Simulation summary

a hydrogen-like model (on r2SCAN's band mass) predicts that an aluminum substitutional on zinc in ordered ZnSn0.5Ge0.5N2 [Pmn21, No. 31] (remark: a hydrogen-like estimate) has a HSE06 energy separation between the deepest defect level and the nearest band edge of 0.02 eV and a HSE06 depth of the Al donor level below the CBM of 0.02 eV.
RPBE predicts that the (100) surface plane of Pd4B [C2/c, No. 15] (remark: on (100), next to Pd) has a RPBE energy barrier for O2 dissociation from the molecularly adsorbed state of 0.668 eV, an activation barrier Ea for dissociating gaseous O2 on the surface, calculated with the RPBE functional of 0.47 eV, a RPBE dissociative adsorption energy of O2 (adjacent fragments) of -1.21 eV and a transition-state energy ETS for dissociative adsorption of O2 with the RPBE functional of 0.47 eV.
r2SCAN+U gives Nb2Co2BaO8 [I41/acd, No. 142] a calculated density of 5.31 g/cm^3 and a decomposition energy (negative if stable) of 72 meV atom⁻¹.
r2SCAN+rVV10 predicts that PbZr3C [Pm-3m, No. 221] has a ΔHf of -0.53 eV atom⁻¹.
r2SCAN+rVV10 gives Sn5Te6 [C2/m, No. 12] a bulk modulus of 38 GPa.
r2SCAN+rVV10 predicts that ReZn3Hg8Te12 [P1, No. 1] has a ΔHf of -0.11 eV atom⁻¹.
the study of adsorption in the RPA (on RPBE's orbitals and structures) gives the (001) surface plane of Pt5YAs [P4/mmm, No. 123] an energy of on-top H relative to its most favourable other adsorption site in the random phase approximation of 0.15 eV.
DFT-r2SCAN predicts that alpha-PdBi2 [C2/m] has a V/N of 25.7 A^3/atom. In the lab, it shows a volume of 24.95 Å³/atom (diffraction).
HSE06+MBD-FI (on r2SCAN+rVV10's structures) predicts that InGeSe [R-3m, No. 166] (scheme: MBD-FI, parts: layers) has an E_exf (HSE06+MBD-FI) of 11.7 meV/Å².
DFT-PBEsol predicts that the (103) surface plane of Ac3P2S [Immm, No. 71] has a workfunction of 2.63 eV.
DD-RSH-CAM predicts that stillwellite-type BaBAsO5 has a bandgap calculated with the DD-RSH-CAM functional of 8.27 eV.
r2SCAN+rVV10, against HSE06's band edges predicts that interstitial H in Pb2Se5 [P1] has a deepest defect level measured from the nearest band edge of 0.09 eV, a donor ionization energy of 0.62 eV, an acceptor transition level relative to the valence band maximum of 0.09 eV and a ΔE_form(H_i, q = +1) at the VBM of 0.82 eV.
DFT-r2SCAN gives Ca3Nb4O12F2 [R-3m] a bulk modulus of 135 GPa.
DFT-r2SCAN predicts that the (11-2) surface of Li4Sn3Se8 [C2/m] (remark: perhaps lowered by a distortion) has a γ_surf of 0.28 J/m².
DFT-r2SCAN gives Al2Mn [I4/mmm, No. 139] a modulus of elasticity in tension of 147 GPa.
DFT-r2SCAN predicts that the (111) surface plane of Pd2Ge [I4/mmm, No. 139] has a workfunction of 4.69 eV.
DFT-r2SCAN gives ZrY3O6 [R-3, No. 148] a bulk modulus of 153 GPa.
r2SCAN+rVV10 gives TeSe6Cl2 [C2/c, No. 15] a calculated density of 3.52 g/cm^3, a decomposition energy (negative if stable) of 63 meV atom⁻¹ and a cohesive energy of 2.54 eV atom⁻¹.
DFT-r2SCAN predicts that the (10-10) surface plane of C14 Laves phase Au2K has a workfunction of 2.62 eV.
DFT-r2SCAN predicts that GaPt2Si2 [P63/mmc, No. 194] has a ΔHf of -0.64 eV atom⁻¹.
r2SCAN+rVV10 predicts that Mg2Sn3O8 [P63mc] has a bulk modulus of 135 GPa.
HSEsol gives Hg4TeSeS2 [I-42m] a magnetization M of 0.00 Bohr magnetons per atom.
DFT-r2SCAN predicts that CrW [Cmmm, No. 65] has a shear modulus G of 134 GPa and a modulus of elasticity in tension of 334 GPa.
DFT-HSE06 predicts that calcium orthostannate (Ca2SnO4) [Fd-3m, No. 227] has an n-type Fermi surface complexity factor Nv*K* from HSE06 of 1, an effective mass m* of electrons along the axis of smallest mass from the HSE06 hybrid functional of 0.38 mₑ, a HSE06 conduction-band effective mass in the heavy-mass direction of 0.38 mₑ, a min[E_CB2(k) − E_CB1(k)] for k near the CBM (HSE06) of 2.52 eV, an assured HSE06 conduction-band complexity factor of 1 and an assured HSE06 electron DOS effective mass of 0.37 mₑ.